First-principles data

| crystal | symmetry | case | experiment | method | remark | result |
|---|---|---|---|---|---|---|
| indium gallium selenide In5GaSe6 | - | freestanding sheet, in-plane εxx = εyy = -0.75% | - | PBE0@PBE | - | calculated electronic band gap 2.97 eV |
| Ni-Au-Cu-Sn compound Ni6AuCu2Sn3 | Immm, #71 | - | - | DFT (r2SCAN) | - | density of states within about 0.4 eV of the Fermi energy 0.514 states/eV per atom |
| Pb4S3Se | R-3m, #166 | -2% equibiaxial strain in (0001) | - | PET-OMat-S (machine-learned potential) | - | atomic volume 27.3 Å³/atom |
| hafnium niobium vanadium nitride HfNb4VN6 | P3m1, #156 | - | - | DFT-PBEsol | - | calculated electronic band gap 0.00 eV |
| monoclinic zirconium(IV) oxide | P2_1/c, #14 | -1.2% [100] uniaxial strain | - | SevenNet-l3i5 (machine-learned potential) | - | strain energy 0.980 meV per atom; uniaxial normal stress (compression negative) -2.091 GPa |
| ZrGeTe | P4/nmm, #129 | -1.2% [001] uniaxial strain | - | DFT (LDA) | without LO-TO splitting | ω_max(Γ) 248 1/cm |
| chalcopyrite CdGeAs2 | I-42d | +1.5% biaxial strain in the (001) plane | - | DFT (r2SCAN) | - | min. optical phonon freq. at Γ (imag. as negative) 47.40 1/cm |
| AlN | P63mc | on the lattice of NbN | unstrained AlN (hexagonal): band gap 6.2 eV (300 K, direct) | MS2 | - | calculated electronic band gap 2.24 eV |
| ZrTiO4 | P21 | - | - | DFT-PBE | doubtful | average electron effective mass 3.89 mₑ |
| ZrSiC2 | R3m, #160 | - | - | PET-MAD-S 1.6+D3(BJ) (machine-learned potential) | without LO-TO splitting | ω_max(Γ) 789 1/cm |
| Al2NP | P3m1 | - | - | MACE-MPA-0+D3(BJ) (machine-learned potential) | - | C44 39.02 GPa; Poisson's ratio (Voigt–Reuss–Hill average) 0.339; calculated Vickers hardness (empirical relation) 6.757 GPa; vL (polycrystal) 8.137 km/s; polycrystalline transverse sound velocity 4.019 km/s; Debye characteristic temperature from elastic data 546.8 K |
| Cd2SeTe | R3m, #160 | - | - | HSE06@PBE | - | calculated direct gap Eg,dir 0.849 eV |
| zinc-blende InP | F-43m | +2% biaxial strain in the (001) plane, other dimensions held | - | SCAN | - | strain energy 8.399 meV per atom; mean in-plane stress σ∥ (positive = tensile) 2.846 GPa |
| Al-Nb compound AlNb | P4/mmm, #123 | - | - | DFT-PBE | - | C44 103.6 GPa |
| LaBiS2Cl2 | R3m, #160 | under 6 GPa pressure | - | DFT-PBE | - | atomic volume 24.8 Å³/atom |
| calcium titanium selenide CaTi4Se8 | R-3m, #166 | - | - | DFT-PBE | doubtful | density of states within about 0.4 eV of the Fermi energy 0.518 states/eV per atom |
| NaTi4Co3O12 | Immm | - | - | PBE+U | - | maximum local spin moment 2.700 Bohr magnetons |
| indium gallium yttrium nitride In2GaYN4 | Pm, #6 | - | - | DFT-PBEsol | - | reciprocal of the direction-averaged inverse hole effective mass 1.923 mₑ |
| scandium indium nitride ScInN2 | P4/mmm, #123 | - | - | DFT-PBE | - | calculated direct gap Eg,dir 0.820 eV |
| MgCdCu4Si2Se8 | Pm, #6 | +2% equibiaxial strain in (001) | - | DFT-PBEsol | doubtful | reciprocal of the direction-averaged inverse hole effective mass 0.256 mₑ |
| PbGeTi2O6 | P4/mmm, #123 | under 10 GPa pressure | - | DFT (LDA) | doubtful | average electron effective mass 0.59 mₑ |
| rock-salt TiC | Fm-3m | +1.5% biaxial strain in the (001) plane | - | GFN1-xTB (tight binding) | - | strain energy 6.656 meV per atom; mean in-plane stress σ∥ (positive = tensile) 6.930 GPa |
| lead(II) titanate (PbTiO3) | - | freestanding sheet | - | r²SCAN+rVV10 | doubtful | reciprocal of the direction-averaged inverse hole effective mass 2.054 mₑ; average in-plane Young's modulus of the sheet 100.8 N/m |
| Sr2ZrGeO6 | Fm-3m, #225 | - | - | DFT-PBE | - | atomic volume 12.8 Å³/atom |
| K2NiF4-type distrontium stannate | I4/mmm, #139 | +1.5% equibiaxial strain in (001) | - | DFT-PBE | - | atomic volume 15.7 Å³/atom |
| molybdenum tin sulfide MoSnS4 | - | freestanding sheet, in the unit cell of ZrSnS4 | - | DFT (LDA) | - | vacuum work function 5.97 eV |
| Bi2Sb2STe5 | C2/m, #12 | - | - | PBE+D3(BJ) | - | atomic volume 31.3 Å³/atom |
| WMoSe2Te2 | P-6m2, #187 | +2.25% [1-100] uniaxial strain | - | optB88-vdW | - | reciprocal of the direction-averaged inverse hole effective mass 0.833 mₑ; strain energy 4.737 meV per atom; uniaxial normal stress (compression negative) 2.821 GPa |
| magnesium cadmium telluride MgCdTe2 | R3m, #160 | -1% equibiaxial strain in (0001) | - | HSE06@PBE | - | calculated direct gap Eg,dir 2.123 eV |
| tantalum niobium selenide TaNbSe5 | Cm, #8 | - | - | DFT-PBEsol | - | average Se-site bond length (first coordination sphere) 2.547 angstrom |
| η-Hf3N2 | - | +1% [0001] uniaxial strain | - | RPBE | - | density of states within about 0.2 eV of the Fermi energy 0.301 states/eV per atom; strain energy 1.628 meV per atom; uniaxial normal stress (compression negative) 3.351 GPa |
| Ti-Sn compound Ti2Sn | P6_3/mmc, #194 | - | volume 17.81 Å³/atom (diffraction) | DFT-PBE | - | atomic volume 18.7 Å³/atom |